r2SCAN meta-GGA predicts that Mg3CdSe4 (Cm, monoclinic) has a ρ_calc of 3.874 g/cm^3, an average nearest-neighbor distance of 2.581 Å, a unit-cell parameter a of 15.60 Å, a b of 4.249 Å, a length of lattice vector c of 7.347 Å and a conventional-cell β of 118.1 degrees. rVV10 predicts that AuCdI3 (C2/m) has a ρ_calc of 6.428 g/cm^3, an average nearest-neighbor distance of 2.844 Å, a unit-cell parameter a of 18.29 Å, a b of 4.467 Å, a length of lattice vector c of 8.896 Å and a conventional-cell β of 101.2 degrees. r2SCAN meta-GGA predicts that CdHgS2 (Pmn21, orthorhombic) has a ρ_calc of 6.091 g/cm^3, an average nearest-neighbor distance of 2.549 Å, a unit-cell parameter a of 4.179 Å, a b of 8.340 Å, a length of lattice vector c of 5.900 Å and a ⟨d_NN⟩ (S site, 4-fold coordination) of 2.556 Å. r2SCAN meta-GGA gives Ga3Al2N4Sb (Cm, monoclinic) a ρ_calc of 5.473 g/cm^3, an average nearest-neighbor distance of 2.012 Å, a unit-cell parameter a of 11.15 Å, a b of 3.319 Å, a length of lattice vector c of 8.348 Å and a conventional-cell β of 120.0 degrees. r2SCAN+D3(BJ) predicts that Li3PO4 (P-3m1) has a ρ_calc of 2.481 g/cm^3, an average nearest-neighbor distance of 1.669 Å, a unit-cell parameter a of 6.024 Å and a ⟨d_NN⟩ (Li site, 2-fold coordination) of 1.903 Å. Experiment gives Li3PO4 (lithiophosphate) a density of 2.46 g/cm³. r2SCAN meta-GGA gives MgZnS2 (I-42d, tetragonal) a ρ_calc of 3.035 g/cm^3, an average nearest-neighbor distance of 2.368 Å, a unit-cell parameter a of 5.533 Å, a length of lattice vector c of 10.99 Å and a d_min(Zn–any atom) of 2.344 Å. r2SCAN meta-GGA predicts that ZrV3C2N2 (Pmmm, orthorhombic) has a ρ_calc of 6.314 g/cm^3, an average nearest-neighbor distance of 2.085 Å, a unit-cell parameter a of 2.992 Å, a b of 4.349 Å, a length of lattice vector c of 5.984 Å and a ⟨d_NN⟩ (V site, 6-fold coordination) of 2.119 Å. HSE06+D3 gives CaAgSeCl (R-3m, rhombohedral) a ρ_calc of 4.402 g/cm^3, an average nearest-neighbor distance of 2.749 Å, a unit-cell parameter a of 4.272 Å, a length of lattice vector c of 37.57 Å and a ⟨d_NN⟩ (Cl site, 3-fold coordination) of 2.778 Å. r2SCAN meta-GGA gives PdCu4Bi (F-43m, cubic) a ρ_calc of 10.91 g/cm^3, an average nearest-neighbor distance of 2.613 Å, a unit-cell parameter a of 7.026 Å and a ⟨d_NN⟩ (Bi site, 16-fold coordination) of 2.947 Å. DFT (PBEsol) predicts that SrCoCu2O4 (P4/mmm, tetragonal) has a ρ_calc of 5.412 g/cm^3, an average nearest-neighbor distance of 1.971 Å, a unit-cell parameter a of 5.454 Å, a length of lattice vector c of 3.482 Å, a Cu–neighbour distance averaged over the 4 closest atoms of 1.930 Å and a Co–neighbour distance averaged over the 4 closest atoms of 1.850 Å. r2SCAN meta-GGA gives MgAg4P2 (P42/mnm) a ρ_calc of 6.607 g/cm^3, an average nearest-neighbor distance of 2.506 Å, a unit-cell parameter a of 7.762 Å, a length of lattice vector c of 4.319 Å and a ⟨d_NN⟩ (Ag site, 9-fold coordination) of 2.874 Å. r2SCAN meta-GGA predicts that La2Ni2O3N (Fmmm, orthorhombic) has a ρ_calc of 7.240 g/cm^3, an average nearest-neighbor distance of 2.102 Å, a unit-cell parameter a of 6.860 Å, a b of 7.797 Å, a length of lattice vector c of 7.841 Å and an O–neighbour distance averaged over the 2 closest atoms of 1.973 Å. r2SCAN meta-GGA predicts that BaMg3SnN4 (Cm, monoclinic) has a ρ_calc of 4.843 g/cm^3, an average nearest-neighbor distance of 2.152 Å, a unit-cell parameter a of 12.19 Å, a b of 3.524 Å, a length of lattice vector c of 8.620 Å and a conventional-cell β of 134.5 degrees. r2SCAN+D3(BJ) gives In2Ga4TeS3Se2 (Cm, monoclinic) a ρ_calc of 4.666 g/cm^3, an average nearest-neighbor distance of 2.430 Å, a unit-cell parameter a of 16.96 Å, a b of 3.815 Å, a length of lattice vector c of 10.23 Å and a conventional-cell β of 106.9 degrees. r2SCAN meta-GGA gives Ag3PS4 (P-43m) a ρ_calc of 4.598 g/cm^3, an average nearest-neighbor distance of 2.250 Å, a unit-cell parameter a of 5.587 Å and a ⟨d_NN⟩ (Ag site, 4-fold coordination) of 2.559 Å. DFT (PBEsol) gives lautite (CuAsS) (Pnma) a ρ_calc of 4.984 g/cm^3, an average nearest-neighbor distance of 2.264 Å, a unit-cell parameter a of 11.26 Å, a b of 3.760 Å, a length of lattice vector c of 5.366 Å and a ⟨d_NN⟩ (Cu site, 4-fold coordination) of 2.287 Å. Measurements on it find a = 11.347, b = 3.753, c = 5.453 Å (298 K, diffraction, on the paper's own axes). Measurements on CuAsS (lautite, Pna21) find a density of 4.878 g/cm³ (from X-ray cell).